Simulation summary

[HSE06 hybrid DFT] scheelite-type PbWO4: calculated Eg (direct) = 4.55 eV, calculated energy gap including spin-orbit interaction = 4.17 eV [measured: band gap 4.7 eV (thermoluminescence and photocurrent), band gap 3.9 eV (scheelite)]
[r2SCAN+U] TiV2O4 (Cmmm, no. 65): largest local moment = 2.11 Bohr magnetons, magnetization = 0.00 T, energy change from FM to the most stable non-FM ordering = -213 meV per magnetic atom
[HSE06+D3] Cu2HgSnTe2Se2 (C2, no. 5): calculated Eg (direct) = 0.51 eV, calculated energy gap including spin-orbit interaction = 0.37 eV, volumetric mass density = 6.82 g/cm3, energy above the lowest-energy combination of other phases = 9 meV atom⁻¹
[r2SCAN meta-GGA] LuBiO4 (P2/c, no. 13): modulus of rigidity (G) = 31 GPa, elastic modulus (E) = 87 GPa
[r2SCAN meta-GGA] Er2CoGa3 (P6_3/mmc, no. 194) (remark: 4f moments left out): largest local moment = 1.25 Bohr magnetons, magnetization = 0.00 T, magnitude of the spin polarization at the Fermi level = 0.00 %, energy change from FM to the most stable non-FM ordering = -4 meV per magnetic atom
[r2SCAN+rVV10] Mo5Sb4 (I4/m, no. 87): magnetization M = 0.00 μB/atom
[r2SCAN meta-GGA] Ca3Ag2Zn2P4 (P-3m1): formation enthalpy = -0.82 eV atom⁻¹
[r2SCAN meta-GGA] B2 HfPd, (211) surface plane: workfunction = 3.79 eV
[r2SCAN meta-GGA] ReGa26As27 (F-43m, no. 216): modulus of rigidity (G) = 47 GPa, elastic modulus (E) = 116 GPa
[r2SCAN meta-GGA] Zr3Ge2 (P4/mbm, no. 127): magnetization M = 0.00 μB/atom
[r2SCAN meta-GGA] Ag3TaS4 (P-43m, no. 215): volumetric mass density = 4.67 g/cm3, energy above the lowest-energy combination of other phases = -20 meV atom⁻¹, cohesive energy Ec = 4.12 eV atom⁻¹
[r2SCAN meta-GGA] TiPd2Be (P4/mmm, no. 123): volume = 13.2 Å³/atom